Calculated properties

* trigonal LaNiTeO₆ (P312, no. 149): r²SCAN (remark: the magnetic order is undecided) largest site-resolved magnetic moment 0.85 μB, net magnetization 0.10 T, energy change from FM to the most stable non-FM ordering 0.0 meV per magnetic atom
* tetragonal Ti₃Te₂ (I4/mmm, no. 139): r2SCAN+D4 largest site-resolved magnetic moment 0.95 μB, net magnetization 0.00 T, modulus of the electron spin polarization P(E_F) 0.00 %, energy change from FM to the most stable non-FM ordering -48 meV per magnetic atom
* cubic LiV₂O₄ (Fd-3m, no. 227): r²SCAN largest site-resolved magnetic moment 1.17 μB, net magnetization 0.51 T, modulus of the electron spin polarization P(E_F) 99 %, energy change from FM to the most stable non-FM ordering 8 meV per magnetic atom
* LaMn2Ge2 (I4/mmm): r²SCAN largest site-resolved magnetic moment 3.72 μB, net magnetization 0.00 T, modulus of the electron spin polarization P(E_F) 0.00 %, energy change from FM to the most stable non-FM ordering -113 meV per magnetic atom [observed: ordered moment 3.13 μB (for Mn, roughly, the total of in-plane spiral and ferromagnetic components, at 28 K, by neutron diffraction, on a powder), saturation moment per atom 0.624 μB (single crystal, 10 K, SQUID magnetometry)]
* La18Mn8ZnSb36 (C2): r²SCAN (remark: the magnetic order is undecided) largest site-resolved magnetic moment 4.10 μB, net magnetization 0.23 T, modulus of the electron spin polarization P(E_F) 58 %, energy change from FM to the most stable non-FM ordering 2 meV per magnetic atom
* monoclinic Cs₃Ag₂F₆ (C2/c, no. 15): r2SCAN+rVV10 (remark: the magnetic order is undecided) largest site-resolved magnetic moment 0.55 μB, net magnetization 0.05 T, energy change from FM to the most stable non-FM ordering 0.0 meV per magnetic atom
* rhombohedral CaNbF₆ (R-3m, no. 166): r²SCAN (remark: the magnetic order is undecided) largest site-resolved magnetic moment 0.49 μB, net magnetization 0.08 T, energy change from FM to the most stable non-FM ordering 0.0 meV per magnetic atom
* hexagonal MnFeAl (P6₃/mmc, no. 194): r²SCAN largest site-resolved magnetic moment 3.48 μB, net magnetization 1.73 T, modulus of the electron spin polarization P(E_F) 41 %, energy change from FM to the most stable non-FM ordering 27 meV per magnetic atom
* Bi11In20WSe48 (P1): r2SCAN+rVV10 largest site-resolved magnetic moment 1.69 μB, net magnetization 0.00 T, energy change from FM to the most stable non-FM ordering -3 meV per magnetic atom
* cubic Fe₄Co₈Ga₃Si (Pm-3m, no. 221): r²SCAN largest site-resolved magnetic moment 3.01 μB, net magnetization 1.36 T, modulus of the electron spin polarization P(E_F) 65 %, energy change from FM to the most stable non-FM ordering 126 meV per magnetic atom
* tetragonal Sc₆Co₅ (I4/mmm, no. 139): r²SCAN largest site-resolved magnetic moment 1.26 μB, net magnetization 0.11 T, modulus of the electron spin polarization P(E_F) 40 %, energy change from FM to the most stable non-FM ordering 6 meV per magnetic atom
* triclinic BaCuO₂(O₂) (P-1, no. 2): r2SCAN+U largest site-resolved magnetic moment 0.33 μB, net magnetization 0.00 T